Simulation summary

chalcopyrite AgGaS2 [I-42d], under uniaxial strain of +1.5% in the [001] direction by r2SCAN -> average volume per atom 21.6 Å³/atom; vs expt.: unstrained AgGaS2 (I-42d): volume 21.30 Å³/atom (diffraction)
CrVO4-type InPO4 by PET-OMat-S+D3(BJ) (machine-learned potential) -> average volume per atom 12.3 Å³/atom; vs expt.: volume 11.75 Å³/atom (diffraction)
In5AlAs6 [R3] by PBE0 -> average volume per atom 27.4 Å³/atom
Sr3SnO4 [Amm2] by SevenNet-0 (machine-learned potential) -> average volume per atom 17.8 Å³/atom
SbNS [P21/c] by rVV10 -> average volume per atom 31.1 Å³/atom
ordered Cs0.75Na0.25Au [Pm-3m] by PBEsol+D3 -> average volume per atom 35.0 Å³/atom
A15 Nb3Ge [Pm-3n], under uniaxial strain of +3% in the [001] direction by OFR2 -> average volume per atom 16.9 Å³/atom; vs expt.: unstrained Nb3Ge (Pm-3n): volume 17.25 Å³/atom (diffraction)
Ru2Ni4AlGe5 [I4/mmm] by SevenNet-0 (machine-learned potential) -> average volume per atom 13.5 Å³/atom
AgMgCuS2 [Pccm], 1.5 GPa by PET-OMAD-S (machine-learned potential) -> average volume per atom 18.4 Å³/atom
ZnAl2S4 [P-42m] by r2SCAN -> average volume per atom 20.5 Å³/atom; vs expt.: ZnAl2S4 (Fd-3m): volume 17.88 Å³/atom (diffraction)
CdSiN2 [I-42d] by PBEsol -> average volume per atom 11.8 Å³/atom
Ru2NiAl3 [P-3m1], biaxially strained by +3% in the (0001) plane by PBEsol -> average volume per atom 13.2 Å³/atom
Sr2O5I [C2] by SevenNet-0 (machine-learned potential) -> average volume per atom 18.8 Å³/atom
CdZn5Se2Te4 [P3m1] by r2SCAN -> average volume per atom 27.7 Å³/atom
In4NAs3 [R3m], biaxially strained by -1.6% in the (0001) plane by optB88-vdW -> average volume per atom 25.9 Å³/atom
Au2CdSiS3Te [Cm] by PET-MAD-S 1.6 (machine-learned potential) -> average volume per atom 23.8 Å³/atom
SrGeSb2O8 [C2/m] by r2SCAN -> average volume per atom 14.3 Å³/atom
AuSnSb2 [Cmmm], 2 GPa by LDA -> average volume per atom 24.1 Å³/atom
ScInNb2S8 [P2] by HSE06 -> average volume per atom 21.4 Å³/atom
Y3Co2Ga [P4/mmm], biaxially strained by -0.75% in the (001) plane by HSE06 -> average volume per atom 21.3 Å³/atom
MgY2ScN [P4/mmm] by HSE12s -> average volume per atom 21.5 Å³/atom
InGaGe2O7 [Imma] by HSE06 -> average volume per atom 10.0 Å³/atom
TaCoNi2 [Fmmm] by PET-OMat-S (machine-learned potential) -> average volume per atom 12.3 Å³/atom
Ir7Sn [Fm-3m] by SCAN -> average volume per atom 14.2 Å³/atom